First-principles data

* HfVN2 [I41/amd]: SOGGA (remark: not the ground state) volume 10 Å³/atom
* HfSnPtS6 [P3m1]: rVV10 volume 22 Å³/atom
* Ag2HgGeS2Te2 [C2]: MACE-MPA-0 (machine-learned potential) volume 28 Å³/atom
* I2Br [C2], +2% uniaxial strain along [010]: r2SCAN+D3(BJ) volume 41 Å³/atom
* Y3PdZn2 [P-3m1]: PET-OMAD-S (machine-learned potential) volume 21 Å³/atom
* Pd5Pb7 [I4mm]: hybrid DFT (HSE06) volume 23 Å³/atom
* MgZn2O3 [I4/mmm]: BLYP+D3(BJ) volume 10 Å³/atom
* In2AlAsSb2 [I-4m2]: DFT (PBEsol) volume 31 Å³/atom
* FeCo3 [R-3m]: HISS volume 12 Å³/atom
* orthorhombic LaGaO3 [Pnma], -1.5% biaxial strain in the (001) plane: DFT (PBEsol) volume 12 Å³/atom; vs measured: unstrained LaGaO3 (Pnma): volume = 11.74 Å³/atom (diffraction)
* titanium(III) oxide [Immm]: DFT (r2SCAN) volume 11 Å³/atom; vs measured: Ti2O3 (R-3c): volume = 10.44 Å³/atom (diffraction)
* zinc-blende silicon carbide: AFQMC volume 10 Å³/atom; vs measured: volume = 10.35 Å³/atom (diffraction)
* Sc2NiBi [Amm2]: DFT-LDA volume 20 Å³/atom
* ordered SnS0.5Se1.25Te0.25 [P3m1]: optB88-vdW volume 28 Å³/atom
* NaSbSSe [R3m]: DFT-LDA volume 23 Å³/atom
* chalcopyrite CdGeP2 [I-42d]: BEEF-vdW volume 23 Å³/atom; vs measured: volume = 22.15 Å³/atom (diffraction)
* ordered BaGe1.5Sn0.5 [Pmm2]: DFT (PBEsol) volume 29 Å³/atom
* SnMoS3Te [P3m1], at 4 GPa: r2SCAN+rVV10 volume 21 Å³/atom
* Y2ScAlS6 [R3]: r2SCAN+D3(BJ) volume 22 Å³/atom
* NiAgIn4 [P4/mmm], at 3 GPa: hybrid DFT (HSE06) volume 21 Å³/atom
* VS [Pnma]: DFT (r2SCAN) volume 14 Å³/atom; vs measured: volume = 14.11 Å³/atom (diffraction)
* AlBiO3 [C2/m]: DFT (r2SCAN) volume 12 Å³/atom
* Sr2MnZnO2Se2 [Cm]: DFT (r2SCAN) volume 21 Å³/atom
* SrGe3Si [I4mm]: PET-MAD-S 1.6 (machine-learned potential) volume 22 Å³/atom